First-principles data

Calculations on hexagonal Sc2CS (P63/mmc, #194) with r2SCAN+rVV10 yield a net magnetic moment μ of 0.00 μB per atom.

Calculations on orthorhombic Ta2CaCs2O7 (Fmm2, #42) with r²SCAN yield a formation enthalpy of -2.92 eV per atom.

Calculations on cubic BAs (F-43m) with HSE06 yield a calculated minimum direct band gap of 4.11 eV, a ρ of 5.24 g/cc and an energy relative to competing phases of 14 meV per atom. As measured, BAs (F-43m) has a smallest direct gap of 4.12 eV (298 K, ellipsometry) and a density of 5.22 g/cm³ (zincblende, 300 K).

With r²SCAN, we obtain for hexagonal Ir3B2 (P63/mmc, #194) (without spin polarization) an average volume per atom of 11.8 Å^3/atom.

With r²SCAN, we obtain for hexagonal Os2Li2B (P63/mmc, #194) a highest magnetic moment on any atom of 0.09 μB, a saturation magnetic polarisation J_s of 0.04 T and a modulus of the electron spin polarization P(E_F) of 2 %.

Calculations on Lu(CN2)Cl (Fmmm) with PBE yield an average volume per atom of 20.1 Å^3/atom.

Calculations on tetragonal HgLi2Cl4 (I-4, #82) with HSEsol yield an average volume per atom of 24.6 Å^3/atom.

With PBE, we obtain for hexagonal Rh3ScB2 (P6/mmm, #191) a net magnetic moment μ of 0.00 μB per atom.

Calculations on tetragonal ordered In0.2Al0.8P (I-4, #82) with HSE06 yield a calculated band gap of 2.36 eV.

With r²SCAN, we obtain for EuRhPd (P4122) a ρ of 10.65 g/cc, an energy relative to competing phases of 8 meV per atom, an atomization energy per atom of 4.53 eV per atom and an electronic density of states at the Fermi level N(E_F) of 1.18 per eV per atom.

With r²SCAN, we obtain for monoclinic Tc3Li5O13 (P21, #4) an ion-clamped dielectric constant (r²SCAN) of 3.10.

Calculations on rock-salt CsF (Fm-3m, #225) with B3LYP yield a net magnetic moment μ of 0.00 μB per atom.

Calculations on ThTi2N4 (Cmmm) with r²SCAN yield a formation enthalpy of -1.60 eV per atom.

With PBE, we obtain for monoclinic MoGdO4Cl (C2/m, #12) a net magnetic moment μ of 0.00 μB per atom.

With PBE, we obtain for orthorhombic CuCsSe (Cmcm, #63) a ρ of 3.54 g/cc, an energy relative to competing phases of -32 meV per atom and an atomization energy per atom of 2.99 eV per atom.

With r²SCAN, we obtain for tetragonal Mn2NaGe2 (I4/mmm, #139) an average volume per atom of 18.8 Å^3/atom.

Calculations on tetragonal SnCuCsAs2 (I-4m2, #119) with r2SCAN+rVV10 yield a ρ of 5.83 g/cc, an energy relative to competing phases of 75 meV per atom, an atomization energy per atom of 3.19 eV per atom and an electronic density of states at the Fermi level N(E_F) of 0.12 per eV per atom.

With r²SCAN, we obtain for rhombohedral YKRb2F6 (R-3, #148) a ρ of 3.46 g/cc, an energy relative to competing phases of 10 meV per atom and an atomization energy per atom of 4.73 eV per atom.

Calculations on GdScO3 (Pnma) with r²SCAN yield a net magnetic moment μ of 0.00 μB per atom.

Calculations on orthorhombic AlNaF4 (Cmcm, #63) with PBE yield an average volume per atom of 12.5 Å^3/atom. Experimentally, it has a volume of 11.84 Å³/atom (diffraction).

With r2SCAN+rVV10, we obtain for Li3Ca2(CN2)2(N3)3 (C2/m) a net magnetic moment μ of 0.00 μB per atom.

Calculations on cubic SnPtSc2 (Fm-3m, #225) with r²SCAN yield an average volume per atom of 20.1 Å^3/atom.

Calculations on LiCaF3 (C2221) with r2SCAN0 yield a calculated band gap of 10.60 eV.

With r²SCAN, we obtain for Mn2OSe (Pna21) a current spin polarization P (maximized over direction) of 0.0 %, a largest altermagnetic band splitting of 0.00 eV, an average altermagnetic (AM) splitting of opposite-spin bands of 0.000 eV and an energy by which the lowest altermagnetic ordering is favored over its best non-AM competitor of -28.1 meV per magnetic atom.

With r2SCAN+rVV10, we obtain for orthorhombic ordered KBa0.5Sr0.5As (Pmn21, #31) an average volume per atom of 34.9 Å^3/atom.

With r²SCAN, we obtain for orthorhombic BiCd2LiKSb (Amm2, #38) a formation enthalpy of -0.40 eV per atom.

With PBE, we obtain for orthorhombic VThB4 (Cmmm, #65) a formation enthalpy of -0.67 eV per atom.

With an independent-particle absorption spectrum with spin-orbit coupling (PBE, with HSE06's shift), we obtain for rhombohedral PbLiBr3 (R3c, #161) (gap: HSE06, wavelength: 589, thickness: 500) a calculated optical absorption edge minus bandgap (with SOC) of 0.07 eV, a polarization-dependent absorption edge shift including spin-orbit effects of 0.00 eV, an α_SOC(589 nm) of 0.00 per μm, a solar cell efficiency limit η_max at 500 nm absorber thickness including spin-orbit interaction of 1.4 %, a SOC-included refractive index at a wavelength of 589 nm of 2.32 and a Δn (589 nm, with SOC) of 0.081.

Calculations on rhombohedral PbSiF6 (R3, #146) with PBE yield an average volume per atom of 15.8 Å^3/atom.

Calculations on Cu4MgSe2S (R-3m) with HSEsol yield a formation enthalpy of -0.54 eV per atom.

Calculations on orthorhombic Mn4Ba3As2P4 (Pmm2, #25) with r²SCAN yield a ρ of 4.99 g/cc, an energy relative to competing phases of 18 meV per atom and an atomization energy per atom of 3.96 eV per atom.

With r2SCAN+rVV10, we obtain for hexagonal CuLi2N (P6/mmm, #191) a net magnetic moment μ of 0.00 μB per atom.